Computed values

| formula | symmetry | system | experiment | method | remark | result |
|---|---|---|---|---|---|---|
| (114)-oriented ordered Zr0.5Ti1.5As surface | I4mm | - | - | r²SCAN | - | surface energy 1.84 J/m2 |
| (112)-oriented HfCuGe2 surface | P4/nmm | - | - | r²SCAN | on (112), C next to Hf, O to Cu and Hf | energy of CO2's fragments side by side in r2SCAN -1.51 eV |
| CaTi2O5 | Pbam | - | - | r²SCAN | - | bulk modulus 142 GPa |
| (10-12)-oriented Zr4GaC3 surface | P6_3/mmc | - | - | r²SCAN | - | surface energy 2.26 J/m2 |
| (110)-oriented Li2Cu4S3 surface | C2/m | - | - | r²SCAN | - | surface energy 0.43 J/m2 |
| PdCrSbO6 | P42nm | - | - | r²SCAN | - | volume 10.7 Å³/atom |
| V3C2 | Cmcm | - | - | r2SCAN+rVV10 | - | density 6.09 g/cm³; energy above competing phases 21 meV/atom; cohesive energy 6.66 eV/atom; states at Fermi level 0.44 per eV per atom |
| AgHg2InS4 | I-4 | - | - | HSE06 | - | calculated least direct gap 0.90 eV; calculated band gap with spin-orbit coupling 0.87 eV |
| (001)-oriented Zr2Ni6Cu surface | C2/m | spin polarisation off | - | r²SCAN | - | surface energy 2.22 J/m2 |
| rock-salt RbI | Fm-3m | - | band gap = 6.15 eV (NaCl structure), band gap = 6.1 eV (rocksalt) | HSE06 | - | calculated least direct gap 4.84 eV; calculated band gap with spin-orbit coupling 4.50 eV |
| In12Sb3PO28 | C2/m | - | - | HSE06 | - | calculated band gap 2.22 eV |
| Zr2Ti2GaC3 | P6_3/mmc | Ni interstitial defect (Ni_i) | - | r²SCAN | - | binding energy of one added Ni atom 0.24 eV; volume that one added Ni atom takes up 5.6 Å³; change of the cell's net moment with one Ni atom added 0.00 μB |
| ScAlO3 perovskite | Pnma | - | - | HSE06 | - | calculated band gap 6.58 eV |
| NbPd4Pt4 | I4/mmm | - | - | r²SCAN | - | shear modulus 75 GPa; Young's modulus 202 GPa |
| Na2Au3Zn | R-3m | - | - | r2SCAN+rVV10 | - | bulk modulus 79 GPa |
| (110)-oriented Pr2Al2Ge surface | Immm | - | - | r²SCAN | - | surface energy 0.84 J/m2 |
| AsO2 | Pnma | - | - | r2SCAN+D4 | - | density 4.38 g/cm³; energy above competing phases -6 meV/atom |
| V5Au | P-3c1 | - | - | r²SCAN | - | volume 14.0 Å³/atom |
| double perovskite Ba2ScTaO6 | Fm-3m | - | - | r²SCAN | - | bulk modulus 163 GPa |
| Si2BAs | R3m | - | - | r²SCAN | - | density 3.48 g/cm³; cohesive energy 4.52 eV/atom |
| (100)-oriented MgAl2O4 spinel surface | - | against: GaN | - | band alignment in G0W0 (on r2SCAN's bands) | - | barrier for electrons from GaN by G0W0 3.53 eV; barrier for holes from GaN by G0W0 1.71 eV; limiting barrier from GaN by G0W0 1.71 eV |
| Bi4Si3O12 | I-43d | - | volume = 14.38 Å³/atom (diffraction) | r2SCAN+rVV10 | - | volume 14.1 Å³/atom |
| AgMg2InSe4 | Pmn2_1 | - | - | r2SCAN+rVV10 | - | density 4.54 g/cm³; energy above competing phases 18 meV/atom; cohesive energy 3.50 eV/atom |
| Pb15OsTe24 | P1 | - | - | r2SCAN+rVV10 | - | density 7.92 g/cm³; energy above competing phases 122 meV/atom; cohesive energy 3.14 eV/atom |